monoclinic NbTeI₃ (P2/c, #13) was studied in r²SCAN+D3, where its net spin moment equals 0.0 μ_B/atom.

rhombohedral Y₄Ge₂BrCl₃ (R3m, #160) was studied in HSEsol, where its net spin moment equals 0.0 μ_B/atom.

Within HSE06, orthorhombic ThNF (Pmmn, #59) is found to have a net spin moment of 0.0 μ_B/atom.

monoclinic MgB₄O₆(OH)₂ (P2, #3) was studied in HSE06+D3, where its net spin moment equals 0.0 μ_B/atom.

Within r2SCAN, cubic Cs₂BeCoO₄ (F4̄3m, #216) is found to have a net spin moment of 0.0 μ_B/atom.

Within r²SCAN+U, orthorhombic Ba₃Fe₂O₇ (Cmcm, #63) (remark: the magnetic order is undecided) is found to have a net spin moment of 0.7 μ_B/atom.

orthorhombic Ba₂YCu₃O₇ was studied in PBE, where its net spin moment equals 0.0 μ_B/atom.

Within r2SCAN, tetragonal Na₄AsI (I4₁/amd, #141) is found to have a net spin moment of 0.0 μ_B/atom.

Hf9Mo4Ni (P63/mmc) was studied in r2SCAN, where its net spin moment equals 0.0 μ_B/atom.

tetragonal La₂SnSe₃ (P4̄m2, #115) was studied in HSEsol, where its net spin moment equals 0.0 μ_B/atom.

LiCuAl2 (Fm-3m) was studied in PBE, where its net spin moment equals 0.0 μ_B/atom.

triclinic Ba₃Mg₂(CO₃)₄(C₂O₄) (P1̄, #2) was studied in r2SCAN, where its net spin moment equals 0.0 μ_B/atom.

orthorhombic CsCdScSe₂S (Cmcm, #63) was studied in r²SCAN+rVV10, where its net spin moment equals 0.0 μ_B/atom.

Within PBE, hexagonal TmNi₃Be₂ (P6/mmm, #191) (remark: 4f moments left out) is found to have a net spin moment of 0.0 μ_B/atom.

trigonal K₂TiV₂O₈ (P3̄m1, #164) was studied in r²SCAN+rVV10, where its net spin moment equals 0.0 μ_B/atom.

Zn7(ClO4)(NO3)13 (P3) was studied in r²SCAN+rVV10, where its net spin moment equals 0.0 μ_B/atom.

hexagonal Lu₂Rh₉B₆ (P6/mmm, #191) was studied in r2SCAN, where its net spin moment equals 0.0 μ_B/atom.

monoclinic (C₄N₂Cl₄)(Cl₂) (C2/m, #12) was studied in r²SCAN+D4, where its net spin moment equals 0.0 μ_B/atom.

Within r²SCAN+U, tetragonal Sr₂TiRuO₆ (I4/m, #87) is found to have a net spin moment of 0.2 μ_B/atom.

Within r2SCAN, monoclinic IrGe (C2/m, #12) is found to have a net spin moment of 0.0 μ_B/atom.

hexagonal VBO₃ (P6₃22, #182) was studied in PBE, where its net spin moment equals 0.4 μ_B/atom. As measured, VBO3 (R-3c) has a saturation moment per atom of 0.362 μB (single crystal, static magnetisation).

Within r2SCAN, trigonal MnNiAs₂ (P3̄m1, #164) is found to have a net spin moment of 0.0 μ_B/atom.

trigonal Ti₄Ni₉Pd₃ (P3̄m1, #164) was studied in r2SCAN, where its net spin moment equals 0.0 μ_B/atom.

Within r²SCAN+rVV10, monoclinic Cs₃VAs₂ (C2/c, #15) is found to have a net spin moment of 0.3 μ_B/atom.